{"compound": "xenotime ErPO₄", "method": "GGA-PBE", "formation enthalpy [eV atom⁻¹]": -3.03, "observed": "formation enthalpy -1985 kJ/mol (powder, 298 K, oxide-melt drop solution calorimetry)"}
{"compound": "Ba2YCu4O8", "space_group": "Cmmm", "method": "rev-vdW-DF2", "a-axis lattice constant [angstrom]": 3.890, "unit-cell parameter b [angstrom]": 27.043, "c-axis length [angstrom]": 3.844, "observed": "a = 3.842, c = 27.235 Å (orthorhombic Y124, Ammm, ceramic, Ammm setting, X-ray diffraction, on the paper's own axes)"}
{"compound": "spinel CdSc₂S₄", "method": "BEEF-vdW", "average volume per atom [Å³ per atom]": 22.9}
{"compound": "hexagonal HfB₂", "method": "PET-MAD, Reuss's bound at 300 K, on a structure that the potential relaxed and DFT didn't", "K0 [GPa]": 171, "observed": "bulk modulus 222 GPa"}
{"compound": "CaTaO2N", "space_group": "Pmc21", "method": "rev-vdW-DF2", "a-axis lattice constant [angstrom]": 7.800, "unit-cell parameter b [angstrom]": 5.555, "c-axis length [angstrom]": 5.676}
{"compound": "monoclinic CaB₄O₇", "space_group": "#14", "method": "r2SCAN+D4", "a-axis lattice constant [angstrom]": 7.782, "unit-cell parameter b [angstrom]": 9.874, "c-axis length [angstrom]": 14.373, "beta [deg]": 121.55}
{"compound": "hcp Hf", "space_group": "#194", "method": "rVV10", "K0 [GPa]": 112, "observed": "bulk modulus 109 GPa (300 K)"}
{"compound": "zinc-blende AlP", "space_group": "#216", "method": "BEEF-vdW", "longitudinal acoustic velocity (vL) [km s⁻¹]": 8.04, "speed of sound (shear) [km s⁻¹]": 4.61, "ΘD [K]": 550, "observed": "Debye temperature 687 K (300 K)"}